Calculated properties

Q: What does DFT-PBE give for a (010)-oriented surface of Ti2N2O in Cc (5.2 Å thick)?
A: The valence band maximum below the vacuum level is 5.84 eV.

Q: What does DFT-HSE06 give for a 2D sheet of BiNbS2Se2 in Pm (layer count 3) (remark: doubtful)?
A: The valence band maximum below the vacuum level is 5.62 eV.

Q: What does DFT-PBEsol give for a N-for-S substitution (N_S) (next to 2 Cd and 2 Zn) in Cd2ZnSeSTe in Pmm2 (substituted fraction x = 1/4) (remark: doubtful)?
A: The total spin magnetic moment of the cell is 0.000 μ_B and the largest single-site spin moment (m_max) is 0.000 μ_B.

Q: What does GLLB-SC give for the (110) surface of zinc-blende ZnSe in F-43m (15.9 Å film)?
A: The theoretical band-gap energy is 2.87 eV.
In the lab, bulk ZnSe (F-43m) shows a band gap of 2.67 eV (300 K, direct).

Task: estimate the DFT-PBEsol result for Bh CoPt in P-6m2.
Answer: density of electronic states g(E) within roughly 0.2 eV on either side of the Fermi level 0.993 states/eV per atom, average band velocity magnitude at E_F 3.667 10⁵ m/s, spin polarisation near the Fermi level -64.10 %, G_Hill 108.8 GPa, modulus of elasticity (Hill average) 285.9 GPa and stiffness matrix element C11 425.2 GPa
Experimentally, CoPt (phase not stated) has a Young's modulus of 196.13 GPa (tempered after quenching, partly ordered).

Task: estimate the PBE+D3 result for the (100) surface of rutile GeO2 in P42/mnm (13.3 Å film) (remark: doubtful: it includes the strain energy of another functional's geometry).
Answer: γ_surf 1.10 J/m^2

Task: estimate the DFT-PBEsol result for the (100) surface of BaPb in Cmcm (5.3 Å film).
Answer: ⟨d_NN⟩ 3.228 Å, z_max − z_min of the slab's atomic positions 3.474 Å and shortest nearest-neighbor distance 3.036 Å

Task: estimate the DFT-PBE result for a (0001)-oriented surface of quartz (SiO2) in P3_221 (9.1 Å thick).
Answer: theoretical minimum direct band gap 3.697 eV
Experimentally, bulk SiO2 (P42/mnm) has an optical gap of 8.75 eV (single crystal, 290 K, optical absorption threshold).

Task: estimate the DFT-HSE06 result for a (110)-oriented surface of elpasolite Rb2NaCoF6 (6.1 Å thick).
Answer: valence band maximum below the vacuum level 8.44 eV

Task: estimate the DFT-PBEsol result for a (11-20)-oriented surface of CrNiTe2 in P-3m1 (8.0 Å thick).
Answer: work function φ 4.66 eV

Q: What does DFT-r2SCAN give for NiCo2Si6 in P-3m1?
A: The mean atomic volume is 12.6 Å3/atom.

Task: estimate the PW91 result for a neutral C vacancy defect (Vac_C) (next to 3 Si and 1 Ta) in TaSiC2 in R3m (28-site supercell).
Answer: density of electronic states g(E) within roughly 0.4 eV on either side of the Fermi level 0.350 states/eV per atom

Task: estimate the HSE06@PBE result for ordered Cd0.5Hg0.5S in Pmn2_1.
Answer: theoretical band-gap energy 1.16 eV

Q: What does DFT-PBEsol give for PtNiSi2 in Pmc2_1?
A: The lattice constant a is 3.448 Å, the length of lattice vector b is 5.781 Å, the lattice constant c is 5.346 Å, the density is 9.659 g/cm^3, the ⟨d_NN⟩ is 2.317 Å and the shortest nearest-neighbor distance is 2.295 Å.

Task: estimate the HSEsol result for a 2D sheet of ordered Sn0.75Ge0.25Se2 in P-3m1 (layer count 2).
Answer: theoretical band-gap energy 0.85 eV

Q: What does revTPSS give for a Ga-for-Si substitution (Ga_Si) (site 1 of 3) in ordered Sn0.25Si0.25Ge0.5 in Pm (substituted fraction x = 1/6) (remark: doubtful: it includes the strain energy of another functional's geometry)?
A: The substitution energy is -0.09 eV.

Task: estimate the DFT (LDA) result for a neutral O vacancy defect (Vac_O) (site 2 of 3) in KLaTi2O6 in P4/mmm (40-site supercell) (remark: doubtful).
Answer: total spin magnetic moment of the cell 0.340 μ_B and largest single-site spin moment (m_max) 0.036 μ_B

Task: estimate the optB88-vdW result for a (11-20)-oriented surface of Hf2Ti2CN3 in R-3m (4.7 Å thick) (remark: doubtful: it includes the strain energy of another functional's geometry).
Answer: γ_surf 3.34 J/m^2

Q: What does PBE+D2 give for a (110)-oriented surface of Si2N2O in Cmc2_1 (4.7 Å thick)?
A: The conduction band minimum below the vacuum level is 3.44 eV.

Q: What does PET-OMat-S (machine-learned potential) give for ordered Zr0.5Ti0.5NbB4 in Cmmm?
A: The compression modulus is 245 GPa.

Q: What does DFT-HSE06 give for ordered ScAl0.5In0.5O3 in R3?
A: The theoretical band-gap energy is 5.50 eV.

Task: estimate the MACE-MPA-0 (machine-learned potential) result for a (110)-oriented surface of NiCoAl in F-43m (9.7 Å thick).
Answer: γ_surf 1.45 J/m^2

Task: estimate the SevenNet-l3i5 (machine-learned potential) result for BaTaS3 in P6_3/mmc.
Answer: E_form -1.50 eV atom⁻¹

Task: estimate the RPBE result for a sheet of Mo4S6TeSe (remark: doubtful).
Answer: conduction band minimum below the vacuum level 4.30 eV

Task: estimate the DFT-PBE result for a (001)-oriented surface of TiN (8.5 Å thick).
Answer: γ_surf 1.30 J/m^2

Q: What does DFT-PBE give for a (111)-oriented surface of MgIn3 in Pm-3m (10.7 Å thick)?
A: The ⟨d_NN⟩ is 3.213 Å, the z_max − z_min of the slab's atomic positions is 7.988 Å and the shortest nearest-neighbor distance is 3.179 Å.

Q: What does DFT (LDA) give for TiMoS3Se in P3m1 (remark: doubtful: the average over energy may be far from the value at the Fermi level itself, and can even change the other way)?
A: The density of electronic states g(E) within roughly 0.4 eV on either side of the Fermi level is 0.282 states/eV per atom.

Q: What does SevenNet-0 (machine-learned potential) give for a neutral O vacancy defect (Vac_O) (site 1 of 3) in ordered Hf0.25Ti0.75O2 in Cmmm (24-atom supercell, referenced to the pure elements)?
A: The E_form is 4.59 eV.

Q: What does AM05 give for a sheet of As2SSe2 (remark: doubtful)?
A: The conduction band minimum below the vacuum level is 4.23 eV.

Task: estimate the BLYP result for the neutral Cu interstitial (Cu_i) in GeBi2Te4 in R-3m (28-atom supercell, referenced to the pure elements) (remark: doubtful: it includes the strain energy of another functional's geometry).
Answer: E_form 1.02 eV

Task: estimate the DFT-PBE result for ordered Sc0.5In0.5N in Pmmn.
Answer: E_form -0.76 eV atom⁻¹

Task: estimate the DFT-r2SCAN result for HfZrN2 in I41/amd.
Answer: density of electronic states g(E) within roughly 0.4 eV on either side of the Fermi level 0.310 states/eV per atom